Computed values

When the gas-phase reaction ZrCl3(dmae) → ZrCl3 + dmae (dmae: 2-dimethylaminoethoxo) is calculated with a collision-limit estimate on PBE0-D3(BJ) (remark: not checked against measurements), the log10 k∞ (s⁻¹), upper bound, 200 °C is -36.2, the log10 k∞ (s⁻¹), upper bound, 300 °C is -26.3 and the log10 k∞ (s⁻¹), upper bound, 400 °C is -19.4.
We ran LDA + Kubo-Greenwood on PBEsol geometries on randomly placed Ir atoms on Al sites in Al3Ir (space group P63/mmc) (6.2 per 100 lattice sites, or 8% of the Al sites, atoms at rest, averaged over directions) (remark: not checked against measurements; the perfect host distorts too; many defects may have changed form on relaxing) and found that its residual resistivity ρ0 is 168 micro-ohm cm and its concentration-normalised residual resistivity of the defects is 27 μΩ cm per % of sites.
When the initial uptake of MoO2Cl2 after the inhibitor benzenethiol (100 Pa; a full layer wherever it stays) on bare Mo(110) vs. amorphous Si3N4 (4.3 nm⁻² NH2, 4.3 nm⁻² NH) (precursor at 10 Pa) is calculated with transition-state theory on optB88-vdW//r2SCAN+rVV10 (no better than guessing on published processes) (remark: r2SCAN+rVV10 missed its lab check on sticking probabilities; first steps on ideal surfaces, not a film's selectivity; one patch of a glass that a learned potential made; the slab has a lower form; this approach missed its lab check on selectivity; uptake on Mo(110) may be too high), the decadic logarithm of the uptake rate ratio r(Mo(110))/r(Si3N4) at 400 °C is 10.1 and the decadic logarithm of the uptake rate ratio r(Mo(110))/r(Si3N4) at 550 °C is 9.0.
We ran HSE06 on r2SCAN geometries on sodium interstitial in amorphous AlN (charge +1, Fermi level at mid-gap, mean over cells' lowest sites) (remark: not checked against measurements; a learned potential made the glass; the glass settled further in some cells) and found that its formation energy with μ_Na set to the energy of an isolated Na atom is -0.97 eV.
We ran harmonic transition-state theory on optB88-vdW//rev-vdW-DF2 on the elementary step CCCHCHCHO* + O* → CCCHCCHO* + OH* on Cu(111) (remark: the same calculation in rev-vdW-DF2 missed its lab check on barriers) and found that its log10 of the forward rate constant in site⁻¹ s⁻¹ at 200 °C and unit coverages is 4.7, its log10 of the forward rate constant in site⁻¹ s⁻¹ at 300 °C and unit coverages is 6.1, its log10 of the forward rate constant in site⁻¹ s⁻¹ at 400 °C and unit coverages is 7.1 and its log₁₀(k_−1/s⁻¹), reverse step, per site with θ = 1 for each reacting adsorbate, T = 300 °C is 4.9.
Experimentally, IrSi (Pnma) has a work function of 5.08 eV (photoemission in UHV). We ran rev-vdW-DF2 on the iridium monosilicide(111) surface (space group Pnma, no. 62) (outer planes as cut: Ir/Si2/Ir/Si at depths of 0.0/0.1/0.2/0.5 Å, axes: 5.6 × 3.3 × 6.3 Å) (remark: not checked against measurements) and found that its WF is 5.05 eV.
When A15 BiNb3 (r2SCAN structure) is calculated with PBEsol + Boltzmann transport with a constant mean free path (remark: not checked against measurements), the three-axis average of the transverse orbital MR at a field-mean free path product of 100 T nm is 6.1 %, the three-axis average of the transverse orbital MR at a field-mean free path product of 1000 T nm is 110 %, the longitudinal orbital MR (three-axis average, field × mean free path = 100 T nm) is 2.5 % and the longitudinal orbital MR (three-axis average, field × mean free path = 1000 T nm) is 27 %.
We ran ωB97M-V/SMD//B3LYP-D4 with no outer waters on aqueous [GaF4(H2O)2]⁻ (octahedral, singlet) and found that its intrinsic atomic orbital (IAO) charge of the Ga atom is 1.40 e, its average IAO charge per F ligand is -0.69 e, its average intrinsic atomic orbital (IAO) charge per coordinated water molecule is 0.17 e and its most positive IAO partial charge among the hydrogen atoms is 0.432 e.
When filled skutterudite Os4LaP12 (r2SCAN structure) is calculated with PBEsol, the ballistic-limit conductance per cross-sectional area, current crossing the (001) plane is 0.167 ×10¹⁵ S/m², the ballistic-limit conductance per cross-sectional area, current crossing the (110) plane is 0.173 ×10¹⁵ S/m² and the ballistic-limit conductance per cross-sectional area, current crossing the (111) plane is 0.177 ×10¹⁵ S/m².
When CH3C(CH2)CH3(ads) → CH3C(CH2)CH2(ads) + H(ads) on ε-TaN(10-11) (N termination) is calculated with harmonic transition-state theory on RPBE//rev-vdW-DF2, the base-10 logarithm of the forward reaction rate constant in s⁻¹ at 200 °C is 8.0, the base-10 logarithm of the forward reaction rate constant in s⁻¹ at 300 °C is 8.9, the base-10 logarithm of the forward reaction rate constant in s⁻¹ at 400 °C is 9.5, the log₁₀(k_−1/s⁻¹), reverse step, per site with θ = 1 for each reacting adsorbate, T = 300 °C is 3.9 and the log10 of the reactive uptake coefficient per gas-surface collision at T = 300 °C is -4.6.
When Sn on Zr's site in ZrO2 (space group Pca21) is calculated with G0W0 from r2SCAN + r2SCAN relaxation energies (remark: the host's gap may be too narrow; the carriers probably lie mostly on the host's atoms; not converged with the cell's size; not checked against measurements), the charge-state transition level (2−/0) referenced to the VBM is 4.42 eV.
We ran HSE06 on the (Ge_Si–F_i) defect complex in alpha-quartz silicon(IV) oxide (space group P3_221, no. 154) (charge 0, spin 1/2, about C1 symmetry, nucleus: Si with 4 O at 1.60 to 1.63 Å, 2.93 Å from the atom with the most spin) (remark: HSE06, which gave the structure, may spread the hole too far; the isotropic part lacks core polarization) and found that its eigenvalue of A(²⁹Si) closest to zero is -0.34 MHz, its ²⁹Si principal hyperfine coupling constant (intermediate in magnitude) is 1.37 MHz and its ²⁹Si HF tensor principal value Aii (largest in magnitude) is 1.58 MHz.